Simulation summary

In the lab, Sn (Fd-3m) at ambient pressure shows a volume of 34.19 Å³/atom (diffraction). When alpha-tin (at p = 0.5 GPa) is calculated with PET-OMAD-S (machine-learned potential), the volume is 34.4 Å³ per atom.
We ran PBEsol on orthorhombic GeO8SiSr4 [F222] and found that its volume is 15.4 Å³ per atom.
When tetragonal AuNiSn [I4/mmm] (uniaxial strain ε = +0.75% along [100]) is calculated with SevenNet-0 (machine-learned potential), the volume is 17.9 Å³ per atom.
When tetragonal O2SrTeZr [P4mm] is calculated with PET-OMAD-S (machine-learned potential), the volume is 20.8 Å³ per atom.